When SnPdTh in F-43m (on the lattice of ThNiSn) is calculated with AM05, the minimum optical phonon frequency ω_min at the Γ point (imaginary modes negative) is 162.8 cm⁻¹.
When wurtzite GaN in P6₃mc (+2% biaxial strain in the (0001) plane, other dimensions held) is calculated with AM05, the electron effective mass m* is 0.15 m_0. Measurements on unstrained GaN (P63mc) find an electron mass of 0.2 m_e.
We ran PBE0@PBE on Al₃PAs₂ in Imm2 and found that its computed VBM–CBM gap is 2.73 eV.
When BiNbLi₂O₆ in R3 is calculated with LAK, the computed VBM–CBM gap is 2.14 eV.
We ran PET-OMAD-S (machine-learned potential) on Ti₃CN₂ in C2/c and found that its B_0 is 272 GPa.
We ran GGA-PBEsol on Co₂Nb in Fd-3m (+0.5% biaxial strain in the (111) plane) and found that its electronic DOS in a window of about ±0.2 eV centered on the Fermi energy is 1.568 states/eV per atom, its strain energy E_s is 0.868 meV per atom and its average in-plane normal stress (+ tensile, − compressive) is 2.472 GPa.
When InCuO in Cmme is calculated with BLYP, the V/N is 20.4 Å³/atom.
When Sc₄CdTe₇ in P-3m1 is calculated with GGA-PBE (remark: doubtful: it includes the strain energy of another functional's geometry), the ΔH_f is -1.01 eV per atom.
When ZB InAs (-2.4% biaxial strain in the (001) plane) is calculated with GGA-PBEsol, the strain energy E_s is 7.949 meV per atom and the average in-plane normal stress (+ tensile, − compressive) is -1.914 GPa.
We ran r²SCAN+rVV10 on Pd₃Mg₂O₈ in P6₃mc (+3.38% shear strain between [1-100] and [0001]) (remark: doubtful: the k-points may have missed a band edge, or a crossing of bands) and found that its electron effective mass m* is 1.44 m_0.
We ran GGA-PBEsol on CdZn3S3Se in Pm (+1.5% biaxial strain in the (001) plane) and found that its static k value is 9.7.
We ran GGA-PBE on TiSiO₄ in Pnc2 (-2% biaxial strain in the (001) plane) and found that its distance from Si to its farthest first-shell neighbor is 1.910 Å and its strain perpendicular to the (001) plane is 1.791 %.
When B2 AlRh in Pm-3m is calculated with SevenNet-0 (machine-learned potential) (remark: without LO-TO splitting), the highest phonon wavenumber at q = 0 (without LO–TO splitting) is 235 cm⁻¹.
When Nb2TiVO8 in Cm is calculated with MACE-MPA-0 (machine-learned potential), the V/N is 13.5 Å³/atom.
We ran GGA-PBE on GeSi₅N₈ in Pm (-3.6% biaxial strain in the (001) plane, other dimensions held) and found that its mean NN distance is 1.713 Å, its minimum first-shell distance around Ge is 1.776 Å and its distance from Ge to its farthest first-shell neighbor is 1.811 Å.
When NbN in P6₃/mmc (on the lattice of HfN) is calculated with r²SCAN (remark: doubtful), the mean carrier speed at the Fermi energy is 4.838 10⁵ m/s.
When FeSrO₂ in P4/mmm is calculated with PW91, the electronic density of states at the Fermi level N(E_F) is 0.933 states/eV per atom, the mean carrier speed at the Fermi energy is 1.538 10⁵ m/s, the electron spin polarization in an energy window around E_F is -99.88 % and the maximum spin magnetic moment on a single atom is 3.557 μB. In experiments on it, the ordered moment is 3.6 μB (for Fe, at 10 K, by neutron diffraction, on a powder).
We ran GGA-PBEsol on orthorhombic MgSiN₂ (+3% uniaxial strain along [100]) and found that its m_h* (harmonic average over directions) is 1.394 m_0, its strain energy E_s is 7.033 meV per atom and its uniaxial stress (+ tensile, − compressive) is 7.255 GPa.
We ran DFT-LDA on AlInO₃ in R32 (+2.25% uniaxial strain along [0001]) (remark: doubtful) and found that its m_h* (harmonic average over directions) is 1.588 m_0.
We ran PET-OMat-S (machine-learned potential) on Mo₃WN₂ in Imm2 (-0.8% biaxial strain in the (100) plane) and found that its strain energy E_s is 3.253 meV per atom and its average in-plane normal stress (+ tensile, − compressive) is -5.480 GPa.
When L11 CuPt (+2% uniaxial strain along [0001]) is calculated with GGA-PBEsol, the electronic DOS in a window of about ±0.2 eV centered on the Fermi energy is 0.410 states/eV per atom, the mean carrier speed at the Fermi energy is 7.732 10⁵ m/s, the strain energy E_s is 4.866 meV per atom and the uniaxial stress (+ tensile, − compressive) is 5.887 GPa.
We ran PW91 on Ni₂Pd in P-3m1 and found that its electronic DOS in a window of about ±0.2 eV centered on the Fermi energy is 1.601 states/eV per atom, its mean carrier speed at the Fermi energy is 2.629 10⁵ m/s, its electron spin polarization in an energy window around E_F is -76.03 % and its maximum spin magnetic moment on a single atom is 0.751 μB.
When Mo₃WS₈ in Pmm2 (+2% biaxial strain in the (010) plane) is calculated with GFN1-xTB (tight binding) (remark: doubtful: it relaxed to a cell whose proportions differ from the given one's by over 8%), the V/N is 18.2 Å³/atom.
When Ta2O5 in Cmmm (started as P2/m) is calculated with GGA-PBE, the ΔH_f is -2.94 eV per atom. When Ta2O5 (phase not stated) is measured, the formation enthalpy is -2060 kJ/mol.
We ran HSE06@PBE on TlNaSb₂Se₄ in C2/m (-1% uniaxial strain along [001]) (remark: doubtful) and found that its computed minimum direct band gap is 0.965 eV.
We ran GGA-PBE on ZnMgBa₄As₄ in I222 (-0.75% biaxial strain in the (001) plane) and found that its V/N is 31.7 Å³/atom.
When AlInCu₂O₄ in P-3m1 (-1.5% uniaxial strain along [0001]) is calculated with HSE, the computed VBM–CBM gap is 2.06 eV.
When MoHfSe₃Te in P3m1 is calculated with optB88-vdW, the electronic DOS in a window of about ±0.2 eV centered on the Fermi energy is 0.307 states/eV per atom.
We ran GGA-PBEsol on Ti₂TaHfSi₄ in Pmmm (at 6 GPa) and found that its electronic DOS in a window of about ±0.2 eV centered on the Fermi energy is 0.534 states/eV per atom.
We ran GGA-PBE on TaMoN2 in P-6m2 and found that its V/N is 10.6 Å³/atom.
When GeSi₃O₈ in Immm (+2.25% biaxial strain in the (001) plane) is calculated with RPBE+D3, the computed VBM–CBM gap is 3.06 eV.
We ran PET-OMat-S+D3(BJ) (machine-learned potential) on Zn₃Pb₂P₂O₂ in I4/mmm (-3.6% uniaxial strain along [100], other dimensions held) and found that its strain energy E_s is 11.27 meV per atom and its uniaxial stress (+ tensile, − compressive) is -6.323 GPa.